Simulation summary

## SiSeS (P21/c)
r2SCAN+D4 results
sliding barrier ΔE_slide: 1.21 meV Å⁻²
energy barrier for interlayer sliding at the more resistant gap if two exist: 1.21 meV Å⁻²

## Ra2Mn2Bi2O (P63/mmc)
r2SCAN+rVV10 with the gap of HSE06, with independent particles results
film k at 365 nm: 1.79
thin-film refractive index (n) at λ = 365 nm: 2.61

## AgGa₂AsSe₂ (I-4m2)
r²SCAN results
formation enthalpy: -0.5 eV/atom

## La₈Co₃ intermetallic (R-3)
r²SCAN results
remark: the magnetic order is undecided
maximum local magnetic moment: 0.15 Bohr magnetons
saturation magnetization: 0.02 T
magnitude of the spin polarization at the Fermi level: 1 %
energy gain of the FM state over the most stable alternative spin configuration: 1 meV per magnetic atom

## Y₄Zn₃Al intermetallic (Pmmm)
r²SCAN results
volume per atom: 23 Å3/atom

## Ti₄CN₃ (Cmmm)
r²SCAN results
bulk elastic modulus: 289 GPa

## Mo₅Mn intermetallic (P4/mmm), (213) slab
r²SCAN results
specific surface energy: 2.9 J/m²

## CaTiF₅ (calcium titanium fluoride) (C2/c)
r2SCAN+U, with HSE06's ε∞ results
maximum zone-center phonon frequency with LO-TO splitting: 709 cm-1
static birefringence: 0.279

## PrRuSn (Pnma)
r²SCAN results
volume per atom: 23 Å3/atom

## Tl₆Si₂O₇ (P-3)
r²SCAN results
volume per atom: 22 Å3/atom

## (201)-oriented τ-manganese aluminum surface
r²SCAN results
work function: 4.3 eV

## Ag₂HgGeTeS₃ (P1)
r2SCAN+rVV10 results
formation enthalpy: -0.2 eV/atom

## CaO3 (Aea2)
r2SCAN with independent particles and HSE06's gap, at long wavelengths results
IPA birefringence Δn(0) in the static limit: 0.058
independent-particle refractive index in the long-wavelength limit: 1.69

## gadolinium indate (P6₃cm)
HSE results
phonon mean free path at which the normalized cumulative κL reaches 0.5 (BTE with HSE06, T = 300 K): 122.5 nm
relative weight of the four-phonon channel in the scattering of phonons that carry heat, from HSE06-based Boltzmann transport at room temperature: 3.6 %

## (211)-oriented beta-cobalt aluminide surface
r2SCAN+rVV10 results
specific surface energy: 3.0 J/m²

## Gd2SiO5 (C2/c)
HSE results
calculated bandgap energy: 6.3 eV
experiment: Gd2SiO5 (P21/c): band gap = 5.95 eV

## barium metasilicate (P-1)
r²SCAN results
formation enthalpy: -3.2 eV/atom
experiment: BaSiO3 (amorphous): formation enthalpy = -376 kcal/mol (298 K, glassy)

## (112)-oriented MoSi2-type TaNi₂ surface, spin polarisation off
r²SCAN results
specific surface energy: 2.6 J/m²

## HfZr₂N₄ (hafnium zirconium nitride) (Pnma), (201) slab
r²SCAN results
specific surface energy: 1.5 J/m²

## Sr3Pt2Sn2 (Pbcm)
r²SCAN results
Ep,mid/Ep,max of the three principal plasma energies: 0.60
total solar absorptance of a smooth, flat surface: 50 %
visible light transmission (VLT) at 10 nm film thickness: 34 %
plasmonic figure of merit −ε′/ε″ at 633 nm: 0.00
reflectivity at 633 nm: 50 %
ΔR between polarizations at 633 nm: 18 points

## TaMn intermetallic (Pm-3m)
r²SCAN results
density ρ: 13.87 g/cm³
E_compound − E_competing phases: -50 meV/atom
energy of cohesion: 5.72 eV/atom
electronic DOS g(EF): 0.22 per eV per atom

## Sc₃As₂Te (C2/m)
r²SCAN results
density ρ: 5.17 g/cm³
E_compound − E_competing phases: 40 meV/atom
energy of cohesion: 4.88 eV/atom
electronic DOS g(EF): 0.38 per eV per atom

## Pr₁₀Sb₃Te₃ (P-62m)
phonons alone in r2SCAN, at 300 K results
r2SCAN electron mean free path at room temperature: 7.0 nm

## CaGe(BO3)2 (R-3)
r²SCAN results
highest principal lattice thermal conductivity (LTC) at room temperature from an r2SCAN phonon BTE calculation: 15.45 W m⁻¹ K⁻¹